{"formula": "Zr5CuSn3", "sg": "P63/mcm", "xc": "r2SCAN", "formation energy [eV/atom]": -0.59}
{"formula": "CaHgO2", "sg": "P63/mmc", "xc": "r2SCAN+rVV10", "formation energy [eV/atom]": -1.96}
{"formula": "IrSi", "sg": "Cmcm", "lab value": "IrSi (Pnma): formation enthalpy -133.89 kJ/mol", "xc": "PBE", "formation energy [eV/atom]": -0.21}
{"formula": "TaTe2I2", "sg": "P-1", "xc": "r2SCAN+rVV10", "formation energy [eV/atom]": -0.37}
{"formula": "MnFeSb", "sg": "P4/nmm", "xc": "r2SCAN", "formation energy [eV/atom]": -0.04}
{"formula": "Tc4NiC2", "sg": "C2/m", "xc": "r2SCAN", "formation energy [eV/atom]": 0.05}
{"formula": "TaReO6", "sg": "C2/m", "xc": "r2SCAN+rVV10", "formation energy [eV/atom]": -2.27}
{"formula": "SmCo2Si2", "sg": "I4/mmm", "xc": "r2SCAN", "formation energy [eV/atom]": -0.72}
{"formula": "KSb4F13", "sg": "I-4", "xc": "r2SCAN", "formation energy [eV/atom]": -2.59}
{"formula": "FePS", "sg": "P21/c", "xc": "r2SCAN", "formation energy [eV/atom]": -0.50}
{"formula": "Ti2SnH3", "sg": "I4/mmm", "xc": "r2SCAN", "formation energy [eV/atom]": -0.45}
{"formula": "RuRhAs2", "sg": "Pmn21", "xc": "r2SCAN", "formation energy [eV/atom]": -0.45}
{"formula": "Ni6Sn2GeSi", "sg": "P-6m2", "xc": "PBEsol", "formation energy [eV/atom]": -0.39}
{"formula": "Cs3Sb2Cl9", "sg": "R3m", "xc": "r2SCAN+rVV10", "formation energy [eV/atom]": -1.71}
{"formula": "MgPt2Au", "sg": "P4/nmm", "xc": "r2SCAN", "formation energy [eV/atom]": -0.45}
{"formula": "YRh3B2", "sg": "P6/mmm", "xc": "r2SCAN+rVV10", "formation energy [eV/atom]": -0.77}
{"formula": "L21 NdCu2In", "xc": "r2SCAN", "formation energy [eV/atom]": -0.33}
{"formula": "ZrCl2", "sg": "R-3m", "lab value": "ZrCl2 (phase not stated): formation enthalpy -502 kJ/mol (298.15 K)", "xc": "HSE06+D3", "formation energy [eV/atom]": -1.94}
{"formula": "LaTh3CN3", "sg": "Pm-3m", "xc": "r2SCAN", "formation energy [eV/atom]": -1.38}
{"formula": "CaAl2S4", "sg": "Fd-3m", "xc": "r2SCAN+rVV10", "formation energy [eV/atom]": -1.45}
{"formula": "ScRuGe", "sg": "P-62m", "xc": "r2SCAN", "formation energy [eV/atom]": -0.85}
{"formula": "FeB-type YCu", "sg": "Pnma", "lab value": "YCu (Pm-3m): formation enthalpy -39 kJ/mol", "xc": "r2SCAN", "formation energy [eV/atom]": -0.24}
{"formula": "orthorhombic Ag2CrO4", "lab value": "formation enthalpy -712 kJ/mol (298 K)", "xc": "r2SCAN+U", "formation energy [eV/atom]": -1.11}
{"formula": "defect stannite HgGa2S4", "xc": "HSE06+D3", "formation energy [eV/atom]": -0.68}